DFT results

formula & symmetry & case & method & remark & result & experimental value \\
\hline
Ga2AlSbAs2 & Cm & - & r2SCAN meta-GGA & - & conduction-band effective mass 0.07 m0 & - \\
SrGa2H6 & R3m & on the lattice of RaGa2H6 & RS-DDH+SOC & - & calculated VBM–CBM gap 3.8 eV & - \\
Al$_5$As$_2$Sb$_3$ & I$\bar{4}$m2 & (001) plane strained biaxially by +1% & HSE06 hybrid DFT & - & calculated direct gap E$_g$,dir 1.414 eV & - \\
Ga$_2$Al$_3$P$_5$ & Imm2 & - & DFT-LDA & - & mean atomic volume 20 Å3/atom & - \\
ZrCoNiSi$_2$ & I$\bar{4}$m2 & uniaxial strain ∥ [001]: +1% & DFT (PBEsol) & - & magnetization M 0.0 Bohr magnetons per atom & - \\
RuNi3Si8 & Pm-3m & +2.4% biaxial strain in the (001) plane & r2SCAN meta-GGA & - & phonon resistivity ρ$_{ph}$ perpendicular to c at T = 300 K 14.94 μΩ cm; ρ$_{ph}$(300 K) along c 17.53 μΩ cm; λ$_e$-ph 0.310; mean free path of electrons at 300 K 13.94 nm & - \\
Nb3TaMo4 & P4/mmm & - & r2SCAN meta-GGA & - & intrinsic resistivity at 300 K 5 μΩ cm & - \\
SrTiF6 & R-3m & -2.25% biaxial strain in the (0001) plane & r2SCAN meta-GGA & - & (0001) out-of-plane strain 1.248 % & - \\
ZrIr$_2$Pt & Cmmm & - & r2SCAN meta-GGA & - & mean atomic volume 16 Å3/atom & - \\
Hf$_5$Ag & P4/mmm & - & MS2 & - & ΔE$_f$ 0.0 eV per atom & - \\
Ti$_2$VCN$_2$ & Imm2 & - & PET-OMAD-S (machine-learned potential) & - & minimum optical phonon frequency ω$_{min}$ at the Γ point (imaginary modes negative) 208.1 cm-1 & - \\
Au$_2$CuSi & P4/mmm & - & DFT (PBEsol) & - & minimum optical phonon frequency ω$_{min}$ at the Γ point (imaginary modes negative) 48.48 cm-1 & - \\
TiNi$_2$Si$_2$ & P4/mbm & - & r2SCAN meta-GGA & - & magnetization M 0.0 Bohr magnetons per atom & - \\
In3GaAl3Sb7 & R3m & - & r2SCAN meta-GGA & doubtful: the gap is so narrow that the bands may be inverted & hole effective mass (harmonic mean over directions) 0.108 m0 & - \\
Pt$_3$HgO$_6$ & Cmmm & - & PET-OMat-S+D3(BJ) (machine-learned potential) & - & G$_H$ 66.10 GPa; Hill-averaged Young's modulus 178.2 GPa; Poisson's ratio (Voigt–Reuss–Hill average) 0.348; longitudinal sound speed in the polycrystalline material 4.837 km s⁻¹; v$_t$ (polycrystal) 2.338 km s⁻¹; Debye temperature from elastic constants 340.7 K & - \\
BaMgTe$_2$ & R$\bar{3}$m & - & rMS-RPBEl & - & ΔE$_f$ -1.3 eV per atom & - \\
MoCo$_3$ & I4/mmm & - & EAM (force field) & without LO-TO splitting & ω$_{max}$(Γ) 281 cm-1 & - \\
CsMgTlF4 & I4mm & - & HSE06 hybrid DFT & - & conduction-band effective mass 0.63 m0 & - \\
CoBi$_2$O$_6$ & P$\bar{3}$1m & uniaxial strain ∥ [0001]: +2.4% & DFT (PBEsol) & doubtful: two programs disagree under PBEsol & magnetization M 0.3 Bohr magnetons per atom & - \\
Cd$_5$Se$_4$Te & I4/m & - & WC & - & calculated VBM–CBM gap 0.0 eV & CdSe0.8Te0.2 (alloy, P63mc): band gap 1.56 eV (film, optical absorption) \\
Pt$_5$Au & P4/mmm & (001) plane strained biaxially by +1.2% & EAM (force field) & - & energy difference ΔE with respect to the unstrained lattice 1.573 meV per atom; average in-plane stress (σ$_{xx}$ + σ$_{yy}$)/2 (tensile > 0) 1.094 GPa & - \\
OF$_2$ & I4$_1$/amd & at 0.5 GPa & r2SCAN+D3(BJ) & - & mean atomic volume 15 Å3/atom & - \\
CsRb3K2As2 & P3m1 & - & PET-OMAD-S (machine-learned potential) & - & G$_H$ 6.99 GPa; Hill-averaged Young's modulus 17.71 GPa; elastic modulus C$_{11}$ 23.11 GPa; elastic modulus C$_{12}$ 9.27 GPa; elastic modulus C$_{13}$ 6.22 GPa; elastic modulus C$_{33}$ 24.65 GPa & - \\
RhLiCu$_4$ & F$\bar{4}$3m & - & DFT (PBEsol) & - & direction-averaged Drude plasma frequency 3.856 eV; product of resistivity and electron mean free path, averaged over directions 14.63 10⁻¹⁶ Ω m²; Poisson's ratio (Voigt–Reuss–Hill average) 0.298; longitudinal sound speed in the polycrystalline material 5.276 km s⁻¹; v$_t$ (polycrystal) 2.832 km s⁻¹; Debye temperature from elastic constants 407.5 K & - \\
ZrSn$_2$S$_4$Se$_2$ & P3m1 & uniaxial strain ∥ [11$\bar{2}$0]: -1.5% & MACE-MPA-0+D3(BJ) (machine-learned potential) & - & minimum optical phonon frequency ω$_{min}$ at the Γ point (imaginary modes negative) 22.88 cm-1 & - \\
CsInF$_3$ & Fm$\bar{3}$m & - & HSE06 hybrid DFT & - & calculated VBM–CBM gap 3.7 eV & - \\
Ca$_3$SeO$_6$ & R$\bar{3}$ & - & DFT (PBEsol) & - & static relative permittivity 15 & - \\
1T-TaTe2 & P-3m1 & - & HSE06+D3(BJ) & - & mean atomic volume 24 Å3/atom & TaTe2 (C2/m): volume 26.32 Å³/atom (diffraction) \\
ZrNbAs & I4/mmm & (001) plane strained biaxially by -1.6% & DFT (PBEsol) & - & minimum optical phonon frequency ω$_{min}$ at the Γ point (imaginary modes negative) 115.3 cm-1 & - \\
YLuSbTe & C2/m & - & DFT (PBEsol) & - & bulk modulus B$_0$ 67 GPa & - \\
ZrSe$_2$ & P2$_1$/m & - & r2SCAN meta-GGA & - & mean atomic volume 24 Å3/atom & - \\
ScGaAu2O6 & P2/m & - & r2SCAN meta-GGA & - & ΔE$_f$ -1.5 eV per atom & - \\